First-principles data

PBEsol predicts that cubic CaMgNi2H6 [Fm-3m] has a net magnetic moment of 0.00 μB/atom. PBEsol predicts that orthorhombic ZrSnO4 [Cmmm] has a calculated band gap of 2.15 eV. r²SCAN, Reuss's bound at 300 K predicts that SrCa3Al6O12 [R3m] has a Reuss bulk modulus at 300 K by r2SCAN of 48.3 GPa. r²SCAN+rVV10 gives tetragonal Ta2W3GeSi9 [I4mm] a density of 9.86 g/cm³, an energy above competing phases of 45 meV/atom, a cohesive energy of 6.28 eV/atom and a states at Fermi level of 0.16 per eV per atom. Meep, on r²SCAN predicts that orthorhombic SrRhO3 [Pnma] has a wire-grid extinction ratio at 365 nm of 9.1 dB and a wire-grid transmittance at 365 nm of 60 %. r²SCAN+rVV10 predicts that quartz-type BPO4 (temperature: 300) has a lattice thermal conductivity along c at 300 K by the Boltzmann equation in r2SCAN of 24.76 W/(m K). r2SCAN gives tetragonal CuAlSi2As4 [I-42m] a density of 4.40 g/cm³, an energy above competing phases of 33 meV/atom and a cohesive energy of 3.75 eV/atom. r2SCAN gives orthorhombic Ni5Al6O14 [Pmma] (temperature: 300) a share of the heat-carrying phonons' scattering that is by four-phonon collisions at 300 K by the Boltzmann equation in r2SCAN of 3.9 % and a free path beyond which half of the heat is carried at 300 K by the Boltzmann equation in r2SCAN of 41.6 nm. r2SCAN gives the (10-12) surface of Ta2CP [P63/mmc] a work function of 3.96 eV. a thermal average over PBEsol's bands (fitted to HSE06's, with spin-orbit coupling) gives cubic Y3Au3Bi4 [I-43d] (carriers: holes) a holes' conductivity mass on HSE06's bands of 1.095 mₑ. HSEsol predicts that hexagonal BN [P-6m2] has a net magnetic moment of 0.00 μB/atom. Experimentally, NdTaO4 (C2/c) has a volume of 13.06 Å³/atom (diffraction). r²SCANh predicts that orthorhombic NdTaO4 [Cmc21] has a volume of 13.3 Å³/atom.